Sc$_6$NiPd$_2$Zn$_3$ (space group #65) by BEEF-vdW → atomic volume 18 Å3/atom
LiAg$_3$Ge$_2$O$_6$ (space group #4) by PBEsol → atomic volume 13 Å3/atom
MgV2S4O2 (space group Cm) by r2SCAN → atomic volume 20 Å3/atom
Sr2Cr3As2O2 (space group I-4m2), -1% biaxial strain in the (001) plane by PBEsol → atomic volume 16 Å3/atom
BaCaCu$_2$Ga$_2$ (space group #164) by PBEsol → atomic volume 22 Å3/atom
RbNa$_2$P (space group #166) by BEEF-vdW → atomic volume 31 Å3/atom
Cs$_4$KClI$_4$ (space group #71) by HSE06 → atomic volume 54 Å3/atom
Ti$_2$Pt$_2$GeSi (space group #115) by r2SCAN → atomic volume 17 Å3/atom
Ba$_2$SrRuO$_6$ (space group #87), (001) in-plane biaxial strain of -1.5% by PBEsol (remark: not the ground state) → atomic volume 15 Å3/atom
ordered Mo$_{0.25}$W$_{0.75}$Se$_2$ (space group #187) by rVV10 → atomic volume 23 Å3/atom
SrZn3 (space group R-3m) by PBEsol → atomic volume 22 Å3/atom
BaSiTeO$_6$ (space group #188) by r2SCAN → atomic volume 14 Å3/atom
tetragonal silver indium sulfide, -1% [100] uniaxial strain by HSE06 → atomic volume 25 Å3/atom; vs lab value: unstrained AgInS2 (I-42d): volume = 24.16 Å³/atom (diffraction)
lead(IV) sulfide (space group #58) by MACE-MPA-0 (machine-learned potential) → atomic volume 29 Å3/atom
CsLiGa2S4 (space group I-4) by GAM → atomic volume 27 Å3/atom
delafossite silver indium oxide by r2SCAN → atomic volume 15 Å3/atom; vs lab value: volume = 14.63 Å³/atom (diffraction)
PdNi2Ga (space group P4/mmm), +0.8% biaxial strain in the (110) plane by PET-OMat-S (machine-learned potential) → atomic volume 13 Å3/atom
RbAcSeTe (space group R3m) by PET-OMat-S (machine-learned potential) → atomic volume 41 Å3/atom
Ru$_2$TiCN$_2$ (space group #139) by r2SCAN → atomic volume 10 Å3/atom
SrNiZn$_2$ (space group #160) by r2SCAN → atomic volume 21 Å3/atom
ZrNbSn2Sb2 (space group P4mm) by HSE12 → atomic volume 22 Å3/atom
Li$_2$CaOTe (space group #123) by PBEsol → atomic volume 17 Å3/atom
In2PAs (space group P21/m) by PET-OMAD-S (machine-learned potential) → atomic volume 27 Å3/atom
SbSeO (space group #139) by PBEsol → atomic volume 19 Å3/atom
NaCl-type barium oxide, (001) in-plane biaxial strain of +2.4% by optB88-vdW → atomic volume 23 Å3/atom
ordered InP$_{0.8}$Sb$_{0.2}$ (space group #8), +1% [100] uniaxial strain by HSE06 → atomic volume 27 Å3/atom
Cd$_2$Zn$_2$S$_3$Te (space group #160) by r²SCAN+D4 → atomic volume 24 Å3/atom
WTiS$_2$Se$_2$ (space group #156) by HSE06+D3(BJ) → atomic volume 18 Å3/atom
Sr$_2$Au (space group #58), (010) in-plane biaxial strain of -1.2% by r2SCAN → atomic volume 41 Å3/atom
NaScSe$_2$ (space group #164) by PBEsol → atomic volume 23 Å3/atom
ordered Zr$_2$Ge$_{0.5}$Si$_{0.5}$ (space group #97) by AM05 → atomic volume 19 Å3/atom
1T-SiTe2 (space group P-3m1), -2% uniaxial strain along [11-20] by rVV10 → atomic volume 29 Å3/atom